Computed values

[DFT (r2SCAN)] NbOCl3 (Ama2): atomic volume = 28.4 Å³/atom; vs lab value: NbOCl3 (P-421m): volume = 23.43 Å³/atom (diffraction)
[DFT (r2SCAN)] MgZr2Tl (Fm-3m): atomic volume = 22.1 Å³/atom
[hybrid DFT (HSE06)] Li5Cd2O4 (P2/c): atomic volume = 11.2 Å³/atom
[DFT (r2SCAN)] Ag2PbBr4 (I4/mmm): atomic volume = 29.1 Å³/atom
[r2SCAN+rVV10] Pd5IrTe4 (C2): atomic volume = 20.9 Å³/atom
[r2SCAN+rVV10] KZr3AsS4 (Pmma): atomic volume = 24.7 Å³/atom
[r2SCAN+rVV10] SnBr2 (Pnma): atomic volume = 35.3 Å³/atom
[DFT (r2SCAN)] RbTiO(BO3) (P3): atomic volume = 14.1 Å³/atom
[DFT (PBE)] HfMoSi (F-43m): atomic volume = 19.5 Å³/atom
[DFT (r2SCAN)] LiCaAl3N4 (I41/a): atomic volume = 11.1 Å³/atom; vs lab value: volume = 11.13 Å³/atom (293 K, diffraction)
[DFT (r2SCAN)] half-Heusler HfCoSb (F-43m): atomic volume = 18.2 Å³/atom
[DFT (r2SCAN)] Li2PtAg2 (R-3m): atomic volume = 15.3 Å³/atom
[hybrid DFT (HSE06)] monoclinic GaAlO3 (C2/m): atomic volume = 9.8 Å³/atom
[vdW-DF3-opt2] La2OsI2 (R-3m): atomic volume = 34.2 Å³/atom
[DFT (r2SCAN)] BiTaO4 (P21/c): atomic volume = 13.6 Å³/atom; vs lab value: BiTaO4 (Pnna): volume = 13.72 Å³/atom (diffraction)
[r2SCAN+rVV10] MgBeN (R-3m): atomic volume = 9.7 Å³/atom
[DFT (r2SCAN)] K3BaMgPt (P4/nmm): atomic volume = 51.0 Å³/atom
[DFT (r2SCAN)] KMnTe2 (I-4m2): atomic volume = 33.6 Å³/atom
[DFT (PBEsol)] BeSnF4 (Pmn21): atomic volume = 14.4 Å³/atom
[r2SCAN+rVV10] rhombohedral Al4C3: atomic volume = 11.4 Å³/atom; vs lab value: volume = 11.42 Å³/atom (diffraction)
[r2SCAN+U] Li6CuCo2O6F3 (P-31m): atomic volume = 8.1 Å³/atom
[HSE06+D3] ZnHfSe3 (Cmc21): atomic volume = 23.4 Å³/atom
[HSE06+D3] AgGaBr4 (P-42c): atomic volume = 31.7 Å³/atom
[DFT (r2SCAN)] Ba3Ge2S (Cmmm): atomic volume = 34.1 Å³/atom